First-principles data

Compound & Symmetry & Theory & Electronic density of states near the Fermi level (within about 0.2 eV) [states/eV per atom] & Spin polarisation in the vicinity of the Fermi level [%] & Maximum site-projected spin moment [μB] & lab value \\
\hline
orthorhombic NaFeF3 & Cmcm & WC & 0.655 & -100 & 3.554 & NaFeF3 (Pnma): ordered moment = 4.25 μB (for Fe, at 2 K, by neutron diffraction, on a powder) \\